Computed values

PET-OMat-S (machine-learned potential) gives tetragonal Ni₃Co₃In₂C₂ (P4̄m2) a formation enthalpy of -0.03 eV per atom.

PBE predicts that orthorhombic Zr₃Sr₂BaO₉ (Cmmm) has a formation enthalpy of -3.28 eV per atom.

MACE-MPA-0 (machine-learned potential) gives AuBr (P42/ncm) (remark: doubtful: it includes the strain energy of another functional's geometry) a formation enthalpy of -0.23 eV per atom. In experiments on it, the formation enthalpy is -14 kJ/mol (powder, 298.15 K, evaluated thermochemical table).

SevenNet-0 (machine-learned potential) predicts that cubic ZnNi₃N (Pm3̄m) has a formation enthalpy of -0.16 eV per atom.

PBE+U gives GdFe4Ga8 (I4/mmm) a formation enthalpy of -0.27 eV per atom.

LDA gives tetragonal ZrMgO₃ (P4mm) a formation enthalpy of -3.13 eV per atom.

MACE-MPA-0 (machine-learned potential) gives PdNi3 (Cmmm) a formation enthalpy of 0.06 eV per atom.

PBE predicts that tetragonal ordered K₃OBr₀.₅I₀.₅ (P4/mmm) has a formation enthalpy of -1.33 eV per atom.